* Cl3 Nb1 O1 (No. 113), N dopant on an O site, 25% N doping: r2SCAN+D3(BJ) lattice constant a 10.89 Å, lattice constant c 3.864 Å, mean distance from the doped site to its nearest neighbour 1.973 Å, change in volume per atom 0.084 %
* ordered Sn$_{0.5}$Ge$_{0.25}$Si$_{0.25}$ (No. 160), (11$\bar{2}$0) surface plane, 4.3 Å thick hydrogen-passivated film: DFT (PBEsol) electron affinity 3.35 eV
* Al1 As1 B1 N1 (No. 8), neutral Al-on-As antisite defect, -1.5% biaxial epitaxial strain on (10$\bar{1}$0) (ordered-phase indexing), 36-atom simulation cell: DFT (PBEsol) theoretical gap between filled and empty levels 0.000 eV
* ordered In$_{0.5}$Al$_{0.5}$N (No. 156), neutral N self-interstitial, 36-atom simulation cell: HSE06 hybrid DFT theoretical widest gap near the Fermi level 1.247 eV, theoretical gap between filled and empty levels 1.247 eV, net spin moment of the cell 1 μB, largest spin moment on one atom 0.415 μB; vs lab value: In0.5Al0.5N (alloy, wurtzite, P63mc): optical gap = 2.56 eV (film, sputtered on sapphire, degenerate n-type 10^20-10^21 cm-3, Burstein-Moss shifted)
* Ag4 S4 Ti1 (No. 121): DFT (PBEsol) lowest optical phonon at the zone centre (negative if imaginary) 16.63 cm⁻¹, mean electronic relative permittivity 8.193, long-wavelength refractive index (mean over directions) 2.862
* ZrTa2C3 (P-3m1), neutral Zr vacancy, 24-atom cell: DFT (PBEsol) mean outward shift of the defect site's first shell of neighbours 0.049 Å, largest shift of a host atom 0.074 Å
* rhombohedral Sb$_{2}$Se$_{3}$, isolated sheet, thickness of 2 layers: PBE+D3(BJ) cleavage energy 0.42 J/m2
* ordered PtGe$_{0.5}$Si$_{0.5}$ (No. 51), (100) surface plane, t$_{film}$ = 4.9 Å: DFT (PBEsol) surface energy 0.82 J/m2
* ordered Zr$_{0.5}$Ti$_{0.5}$O$_{2}$ (No. 12), (110) surface plane, t$_{film}$ = 3.7 Å: r2SCAN meta-GGA electron affinity 3.41 eV
* PtPb4 (Ccce), (001) surface, 6.7 Å film: DFT (PBEsol) theoretical band gap 0.00 eV; vs lab value: bulk PtPb4 (P4/nbm): band gap = 0 eV (a metal, no gap)
* As3 Ga2 In3 N2 (No. 8): DFT-LDA formation energy -0.16 eV/atom
* Ni8Al4BiSb3 (Cm): r2SCAN meta-GGA density of states within about 0.4 eV of the Fermi level 0.365 states/eV per atom
* rock-salt ScN (Fm-3m), (110) surface, 9.6 Å film: DFT (PBEsol) electron affinity 2.69 eV
* Si5GeN8 (Pm): MACE-MPA-0+D3(BJ) (machine-learned potential) volume 10.7 Å³/atom
* CoPd (P-6m2), (11-20) surface, 5.3 Å film: DFT (PBEsol) mean distance to the nearest neighbour 2.400 Å, distance between the film's outermost nuclei 4.111 Å, shortest distance between two atoms 2.299 Å
* As4 Bi1 Ga4 In4 Sb3 (No. 160): DFT (PBEsol) (remark: doubtful) elastic constant C44 22.85 GPa, Poisson's ratio (Hill average) 0.351, longitudinal speed of sound in a polycrystal 3.590 km/s, transverse speed of sound in a polycrystal 1.719 km/s, elastic Debye temperature 187.9 K
* ordered Si$_{0.75}$Ge$_{0.25}$ (No. 44), P dopant on a Ge site, 1 of 8 replaced: r2SCAN meta-GGA lattice constant a 3.854 Å, lattice constant b 12.69 Å, lattice constant c 6.716 Å, mean distance from the doped site to its 4 nearest neighbours 2.359 Å, change in volume per atom -0.830 %
* Si5 Sn1 (No. 44), (010) surface plane, 5.9 Å thick hydrogen-passivated film: HSE06@PBE theoretical smallest direct gap 1.797 eV
* chalcopyrite CdSnAs2 (I-42d), (110) surface, 8.6 Å film: HSE06 hybrid DFT electron affinity 4.10 eV; vs lab value: CdSnAs2 (I-42d): electron affinity = 4.9 eV
* As3 Ga5 N2 (No. 8), neutral vacant As site (site 1 of 2), 30-atom simulation cell: r2SCAN meta-GGA mean outward shift of the defect site's first shell of neighbours -0.326 Å, largest shift of a host atom 0.580 Å
* Bi1 Sb1 Se1 Te2 (No. 6), isolated sheet, 1L nanosheet: r2SCAN meta-GGA hole mass (harmonic mean over directions) 0.466 m_e
* Mo1 O5 V1 (No. 85): rVV10 formation energy -2.30 eV/atom
* F1 Si2 Y3 (No. 115), neutral vacant Y site (16-fold site), 24-atom cell, chemical potentials of the pure elements: SevenNet-0 (machine-learned potential) formation energy 2.46 eV
* ordered Ga$_{0.5}$Al$_{0.5}$As (No. 31), Sn dopant on a Ga site, 1 of 8 replaced: PET-MAD-S 1.6+D3(BJ) (machine-learned potential) substitution energy 0.81 eV
* In2AlPSb2 (P3m1), (11-20) surface, 8.7 Å film: DFT (PBEsol) ionization energy 4.87 eV
* ordered BiOCl$_{0.75}$Br$_{0.25}$ (No. 38): MACE-MPA-0+D3(BJ) (machine-learned potential) volume 19.1 Å³/atom
* Ge3 Si5 Sn4 (No. 8), neutral vacant Ge site (next to 3 Si and 1 Sn), 36-atom simulation cell: DFT (PBEsol) mean outward shift of the defect site's first shell of neighbours -0.630 Å, largest shift of a host atom 2.299 Å
* ordered Ge$_{0.5}$Si$_{0.5}$O$_{2}$ (No. 113), neutral vacant Si site, 24-atom simulation cell: r2SCAN meta-GGA net spin moment of the cell 3.969 μB, largest spin moment on one atom 0.552 μB
* S1 Se1 W1 (No. 164), As dopant on a S site, ε$_{biaxial}$ = +1.5%, strain plane (0001) in the ordered-cell basis, doping level 1/8: GFN1-xTB (tight binding) theoretical widest gap near the Fermi level 0.462 eV, theoretical gap between filled and empty levels 0.000 eV; vs lab value: S1 Se1 W1 (P3m1): optical gap = 1.89 eV (film, 1 layer, 4 K, reflectance contrast and photoluminescence)
* chalcopyrite CuGaSe$_{2}$, (110) surface plane, t$_{film}$ = 6.0 Å: DFT (PBE) ionization energy 5.32 eV
* Co1 Ge1 Ni1 Si1 (No. 11), (001) surface plane, t$_{film}$ = 17.6 Å: DFT-LDA (remark: doubtful: it includes the strain energy of another functional's geometry) surface energy 2.04 J/m2
* beta-Sn$_{3}$N$_{4}$ (No. 176), (0001) surface plane, t$_{film}$ = 8.7 Å: PBEsol+D3 work function 5.62 eV